DFT results

HSE06 hybrid DFT gives tetragonal CaB2C2 in #140 a volume of 11 Å³ per atom.
MACE-MPA-0 (machine-learned potential) gives tetragonal CaCo2Sn2 (101) in #139 (thickness t = 7.8 Å) a surface energy of 1.0 J/m².
SCAN+rVV10 gives orthorhombic Ta5MoIr6 in #38 (pair in the far arrangement) a density of states within about 0.4 eV of the Fermi level of 0.689 states/eV per atom.
HSE06 hybrid DFT predicts that Ge substituting for Ga (4-fold site) in Ca2Ag4ZnGa3 in C222 (1 in 9) has a density of states within about 0.4 eV of the Fermi level of 0.383 states/eV per atom.
r2SCAN meta-GGA gives the (001) surface of MnPd10 in C2/m (17.7 Å film) a magnetic moment of 0.7 μB per atom.
optB88-vdW predicts that the (10-11) surface of AlB2-type HfB2 in P6/mmm (19.2 Å film) (remark: doubtful: it includes the strain energy of another functional's geometry) has a surface energy of 3.1 J/m².
optB88-vdW gives tetragonal Mg4Pt5Cu (101) in #123 (thickness t = 11.6 Å) a work function of 4.1 eV.
MACE-MPA-0 (machine-learned potential) gives orthorhombic Pd3CuGa2 (010) in #72 (thickness t = 19.7 Å) a surface energy of 1.0 J/m².
r2SCAN meta-GGA predicts that Ge5C3 in I-42m has an electron effective mass of 0.15 electron masses.
optB86b-vdW predicts that tetragonal tin monosulfide (001) in #129 (thickness t = 11.5 Å) has an electron affinity of 3.6 eV. In experiments on SnS (Pnma), the electron affinity is 3.65 eV (single crystal, 300 K, XPS and IPES).
r2SCAN meta-GGA gives rhombohedral Zr5C4 in #166 a lattice constant a of 3.347 Å, a lattice constant c of 40.50 Å, a density of 6.391 g/cm³, a mean distance to the nearest neighbour of 2.292 Å and a shortest distance between two atoms of 2.251 Å.
r2SCAN meta-GGA predicts that Heusler ScPd2Sn has a lattice constant a of 6.540 Å. Measurements on ScPd2Sn (Fm-3m) find a = 6.503 Å (diffraction).
r2SCAN meta-GGA predicts that a titanium-for-vanadium substitution (site 1 of 2) in rhombohedral TaNbV2O6 in #146 (1 in every 8 substituted) (remark: doubtful) has a substitution energy of -0.9 eV.
DFT (PBEsol) gives a chromium-for-yttrium substitution in M-type yttrium tantalate (1 in every 4 substituted) a substitution energy of 6.4 eV.
HSE06 hybrid DFT predicts that the (100) surface of MgGa2GeO6 in C2/c (8.3 Å film) has a calculated band gap of 4.4 eV.
HSE06 hybrid DFT gives orthorhombic Sr3CaGe2O8 in #38 a mean distance from Sr to its 9 nearest neighbours of 2.633 Å.
HISS gives the (001) surface of Ni4Al in I4/m (3.5 Å film) a calculated band gap of 0.0 eV.
DFT (PBEsol) gives tetragonal LaRh2Si2 (100) in #139 (thickness t = 6.1 Å) a calculated band gap of 0.0 eV.
r2SCAN+SOC predicts that a neutral Al vacancy in La3AlO in Pm-3m (40-atom cell) has a density of states within about 0.4 eV of the Fermi level of 0.703 states/eV per atom.
DSH predicts that tetragonal Sc2VAsO8 in #119 has a calculated band gap of 6.2 eV.
r2SCAN+D3(BJ) gives a selenium-for-sulfur substitution (site 4 of 10) in trigonal Hf2Zr2NbS10 in #156 (1 in every 30 substituted) a density of states within about 0.4 eV of the Fermi level of 0.201 states/eV per atom.
PET-MAD-S 1.6 (machine-learned potential) gives tetragonal RaFAt in #129 a formation energy of -3.1 eV per atom.
DFT (PBEsol) gives trigonal BaCaCu2Si2 in #164 a bulk modulus of 62 GPa.
r2SCAN+rVV10 predicts that a neutral nickel-on-gallium antisite defect in monoclinic La2Ni3Ga2 in #11 (28 atoms per supercell, pure elements as reference) has a formation energy of 1.0 eV.
DD-r2SCANH predicts that a neutral vanadium vacancy defect in monoclinic nickel metavanadate in #15 (periodic cell with 36 atoms) has a calculated widest gap near the Fermi level of 2.129 eV, a calculated gap between filled and empty levels of 2.129 eV, a net spin moment of the cell of 9 μB and a largest spin moment on one atom of 1.920 μB.
DFT (PBEsol) predicts that monoclinic Ba3Cu2Si4 in #12 (remark: without LO-TO splitting) has a highest zone-center phonon of 369 cm⁻¹.
r2SCAN meta-GGA predicts that a silicon-for-tellurium substitution in zinc-blende cadmium telluride (with 12.5% silicon) (remark: doubtful: the moment doesn't fit the electron count, so bands are partly filled on this k-mesh) has a calculated widest gap near the Fermi level of 0.784 eV and a calculated gap between filled and empty levels of 0.000 eV. In experiments on undoped CdTe (cubic, F-43m), the band gap is 1.44 eV (direct).
HISS predicts that full-Heusler Ba2AuSb (110) (thickness t = 14.3 Å) has an electron affinity of 2.4 eV.
DFT (PBEsol) gives a lead-for-indium substitution in orthorhombic Pd3Cu3In2 in #47 (1 in every 8 substituted) a density of states within about 0.4 eV of the Fermi level of 0.332 states/eV per atom.
PBEsol+DMFT predicts that a manganese-for-copper substitution in tetragonal Cu2HgSnTe4 in #121 (1 in every 8 substituted) has a largest lasting moment of a d shell in the paramagnet of 4.786 μB and a largest instantaneous moment of a d shell of 4.810 μB.
HSE06 hybrid DFT gives hexagonal titanium orthosilicate in #186 an electron effective mass of 2.69 electron masses.
DFT-LDA predicts that a zinc-for-silver substitution (site 1 of 2) in monoclinic Ag2SiS3 in #9 (1 in every 12 substituted) (remark: doubtful: the moment doesn't fit the electron count, so bands are partly filled on this k-mesh) has a net spin moment of the cell of 0.889 μB and a largest spin moment on one atom of 0.156 μB.